First-principles data

DFT (PBE) run on cubic perovskite BaSnO3, in the PbSnO3 lattice finished: average nearest-neighbour interatomic distance = 2.236 Å, ⟨d⟩ from the Ba site to its 12 NNs = 2.921 Å
DFT (PBE) run on orthorhombic scandium gallium nitride (Sc2GaN3) in Immm, in the Sc2InN3 lattice finished: compression modulus = 130 GPa
r2SCAN+D3(BJ)-ATM run on alpha-cristobalite-type CO2, pressure: 9 GPa finished: computed E_g (direct) = 7.711 eV
HSE06@PBE run on trigonal Mg2Cd4S5Se in P3m1 finished: computed bandgap energy = 2.34 eV
DFT-LDA run on rock-salt TiN in Fm-3m, +0.5% uniaxial strain along [001] (remark: without LO-TO splitting) finished: highest Γ-point phonon frequency = 555 cm⁻¹
revPBE run on cubic vanadium indium nitride (V3In2N) in P4132 (remark: doubtful: it includes the strain energy of another functional's geometry) finished: ΔH_f = -0.02 eV per atom
HSE06@PBE run on monoclinic As2Sb2SeTe5 in Pm finished: computed bandgap energy = 0.63 eV
mBJ run on WZ InP, (11-20) biaxial strain, ε = -3% finished: orientationally averaged effective hole mass (harmonic average) = 0.327 mₑ; vs measured: InP (P63mc): hole mass = 0.25 m_e (nanostructure, in the basal plane, magneto-photoluminescence up to 29 T)
PW91 run on NaScZn4P4 in P2/m (remark: doubtful: the gap is so narrow that the bands may be crossed or inverted) finished: computed E_g (direct) = 0.188 eV
DFT (PBE) run on bismuth indium selenide (BiInSe3), two-dimensional (2D) nanosheet, uniaxial strain of +1.2% in the sheet plane, transverse to the shortest primitive vector finished: VBM depth below vacuum = 5.80 eV
DFT (PBE) run on trigonal scandium copper indium oxide (ScCu2InO4) in P-3m1, (0001) biaxial strain, ε = -1% finished: computed E_g (direct) = 1.033 eV
DFT (PBEsol) run on Heusler MnNi2Ge in Fm-3m, at 2.5 GPa finished: near-Fermi-level density of states (DOS, window half-width ≈ 0.2 eV) = 0.673 states/eV per atom, mean Fermi speed = 3.973 10⁵ m/s, spin polarization near the Fermi level = -25.75 %, maximum spin magnetic moment on a single atom = 3.176 μB
DFT (PBE) run on cubic ordered In0.75Ga0.25N in P-43m finished: volumetric mass density = 6.538 g/cc, average nearest-neighbour interatomic distance = 2.068 Å, lattice parameter a = 4.925 Å, ⟨d⟩ from the N site to its 4 NNs = 2.135 Å
r2SCAN meta-GGA run on monoclinic Mn2S3O8 in C2/c finished: net spin moment = 0.00 Bohr magnetons per atom
HSE03 run on monoclinic ordered Zr0.25Hf0.75O2 in P2/m, in the ZrTi3O8 lattice finished: computed E_g (direct) = 5.630 eV
PBE+rVV10L run on CdSnSb2 in P3m1, +2% uniaxial strain along [0001] finished: V/N = 36.0 A^3/atom
PET-OMAD-S (machine-learned potential) run on rhombohedral NaLiTaNbO6 in R3, (11-20) biaxial strain, ε = -3% finished: V/N = 10.9 A^3/atom
PET-OMat-S (machine-learned potential) run on In4PAs2Sb in Amm2 finished: shear modulus (VRH average) = 23.45 GPa, Young's modulus E in the Hill approximation = 60.07 GPa
HSE06@PBE run on orthorhombic barium bismuth tantalum oxide (Ba2BiTaO6) in Amm2, in the Pb2BiTaO6 lattice finished: computed E_g (direct) = 1.613 eV; vs measured: Ba2BiTaO6 (R-3): band gap = 3.2 eV (film, 40 nm, optical absorption)
DFT (PBEsol) run on orthorhombic PtSi in Pnma finished: V/N = 14.9 A^3/atom; vs measured: volume = 14.95 Å³/atom (diffraction)
DFT (PBE) run on rutile ZnF2, under uniaxial strain of +1.5% in the [001] direction finished: mean transverse strain ε_trans = -0.630 %
DFT-LDA run on Rb2MnF4 in I4/mmm finished: maximum spin magnetic moment on a single atom = 4.751 μB
r2SCAN+rVV10 run on orthorhombic strontium zirconium titanium oxide (Sr3Zr2TiO9) in Cmmm finished: electron band mass = 0.72 mₑ
DFT (PBEsol) run on 2H-SiC in P63mc, started as wurtzite finished: ΔE relative to R3m = 3.06 meV per atom
GLLB-SC run on rhombohedral Sn3S2Se4 in R3 finished: electron band mass = 0.32 mₑ
PET-OMat-S (machine-learned potential) run on tetragonal indium lithium zinc sulfide (InLiZnS2) in I-4m2 finished: ΔH_f = -0.74 eV per atom
DFT (PBEsol) run on orthorhombic ordered Hf0.25Zr0.75O2 in Amm2, (001) biaxial strain, ε = -3% finished: electron band mass = 0.88 mₑ
DFT (PBEsol) run on tetragonal lutetium bismuth aluminum oxide (LuBiAl2O6) in P4/mmm finished: electron band mass = 0.32 mₑ
DFT (PBE) run on rhombohedral ordered CdSe0.5Te0.5 in R3m, (0001) biaxial strain, ε = +1% (remark: without LO-TO splitting) finished: highest Γ-point phonon frequency = 162 cm⁻¹
DFT (PBEsol) run on orthorhombic tantalum vanadium selenide (Ta3VSe10) in Amm2, pressure: 1.5 GPa finished: V/N = 29.6 A^3/atom
vdW-DF2 run on triclinic tantalum niobium tungsten oxide (TaNb2WO8) in P-1, -3% strain along [010], no Poisson relaxation finished: near-Fermi-level density of states (DOS, window half-width ≈ 0.4 eV) = 0.410 states/eV per atom
PET-MAD-S 1.6 (machine-learned potential) run on AgCuS in P4/nmm, +1.2% biaxial strain in the (100) plane finished: strain energy per atom = 1.521 meV per atom, average of the two in-plane principal stresses (tension taken as positive) = 1.246 GPa